Mg2BrI3 (space group Pm), -3% uniaxial strain along [010]
functional: rVV10
softest optical mode frequency at q = 0 (negative if unstable): 63.08 cm-1

LiSc2NbO6 (space group R3, #146), ε_biax = +3% in the (0001) plane
functional: HSE06
theoretical bandgap energy: 5.37 eV

LuHAt2 (space group P6_3/mmc, #194), under 1 GPa
functional: PET-MAD-S 1.6+D3(BJ) (machine-learned potential)
remark: without LO-TO splitting
maximum zone-center phonon frequency (no LO-TO splitting): 919 cm-1

RbAg2RhF6 (space group R-3, #148), +1.6% biaxial strain in (11-20), no Poisson relaxation
functional: SCAN+rVV10
theoretical direct band gap: 2.205 eV

Sc2MoZn5 (space group I4mm, #107)
functional: r2SCAN
formation enthalpy: -0.15 eV/atom

SrZnTeO5 (space group C2/c, #15)
functional: LDA
remark: doubtful: it includes the strain energy of another functional's geometry
formation enthalpy: -2.08 eV/atom

NiCu4Al5 (space group P4/mmm)
functional: PET-OMat-S (machine-learned potential)
atomic volume: 12.9 A^3/atom

Zn2LaSi2 (space group P4/mmm)
functional: LDA
atomic volume: 17.7 A^3/atom

HgSb2S4 (space group C2/m, #12)
functional: PET-OMat-S+D3(BJ) (machine-learned potential)
B_0: 32 GPa

InGa2Al3P6 (space group P-4m2, #115), under 0.5 GPa
functional: r2SCAN
length of lattice vector a: 3.904 Å
unit cell dimension c: 16.59 Å
crystallographic density D_x: 3.421 g/cm³
average nearest-neighbor distance: 2.379 Å
shortest center-to-vertex distance in the Ga coordination polyhedron: 2.374 Å
longest center-to-vertex distance in the Ga coordination polyhedron: 2.374 Å

Ge3SnO6 (space group R-3, #148)
functional: r2SCAN
remark: doubtful
softest optical mode frequency at q = 0 (negative if unstable): 28.53 cm-1

diamond-cubic germanium
functional: PET-OMAD-S (machine-learned potential)
B_0: 63 GPa
experimental value: bulk modulus 77 GPa (diamond structure, single crystal)

Mg3CdTe4 (space group P-43m), -1.5% uniaxial strain along [111]
functional: PBEsol
remark: without LO-TO splitting
maximum zone-center phonon frequency (no LO-TO splitting): 270 cm-1

Ga5AlP3As3 (space group P3m1, #156)
functional: r2SCAN
CBM effective mass: 0.13 m_0

MgCdAl4O8 (space group F-43m, #216)
functional: PBEsol
polycrystalline transverse sound velocity: 4.309 km/s
θ_D^el: 664.7 K

SrCa2LaRh (space group P4/mmm, #123)
functional: HISS
mean density of states in a window of roughly ±0.2 eV centred on E_F: 0.704 states/eV per atom

GeTiS2Se2 (space group P3m1, #156)
functional: rVV10
formation enthalpy: -0.71 eV/atom

AcKSe2 (space group R-3m, #166), ε_biax = -1% in the (0001) plane
functional: RS-DDH
theoretical direct band gap: 4.066 eV

ZrS2 (zirconium disulfide) (space group P6_3mc, #186), -4.5% biaxial strain in (0001), no Poisson relaxation
functional: r2SCAN+D3(BJ)
E_strained − E_unstrained: 55.16 meV per atom
mean biaxial stress (tension positive): -9.258 GPa

SrZnOTe (space group Cmc2_1, #36)
functional: PBEsol
average ε_∞: 5.993
directionally averaged long-wavelength refractive index: 2.448

GaAl3N2Sb2 (space group P3m1, #156)
functional: PET-OMat-S (machine-learned potential)
atomic volume: 18.3 A^3/atom

BaIn2Se4 (space group I422)
functional: HSE06
theoretical bandgap energy: 2.87 eV
experimental value: BaIn2Se4 (Fddd): band gap 2.62 eV (single crystal, 11 K, optical energy gap)

LaLuScCu3 (space group I4/mmm)
functional: PBEsol
softest optical mode frequency at q = 0 (negative if unstable): 30.26 cm-1

K3Sc3Te5Se (space group Cm)
functional: r2SCAN
remark: doubtful
CBM effective mass: 0.69 m_0

Fe3O4 (iron(II,III) oxide) (space group Fd-3m, #227)
functional: r2SCAN
remark: doubtful
formation enthalpy: -1.54 eV/atom
experimental value: formation enthalpy -1118.4 kJ/mol (magnetite, 298.15 K)

CrB-type vanadium monoboride
functional: HISS
theoretical bandgap energy: 0.00 eV
experimental value: band gap 0 eV (metallic, no gap)

Cs2NaGaBr6 (space group Fm-3m, #225)
functional: PBEsol
low-frequency dielectric constant: 9.4

rhombohedral Bi2Te3 (space group R-3m)
functional: HSE06+D3(BJ)
theoretical bandgap energy: 0.61 eV
experimental value: band gap 0.13 eV (298 K)

Be2Cd2STe3 (space group P-4m2)
functional: PBEsol
softest optical mode frequency at q = 0 (negative if unstable): 26.25 cm-1

KNa2H3F6 (space group C2/m, #12)
functional: r2SCAN
formation enthalpy: -2.39 eV/atom

Ca3TaO4 (space group P2/c, #13)
functional: r2SCAN
formation enthalpy: -2.67 eV/atom

AgCuAu2 (space group Pmm2, #25)
functional: BEEF-vdW
mean density of states in a window of roughly ±0.2 eV centred on E_F: 0.315 states/eV per atom
Fermi velocity averaged over the Fermi surface: 10.65 10⁵ m/s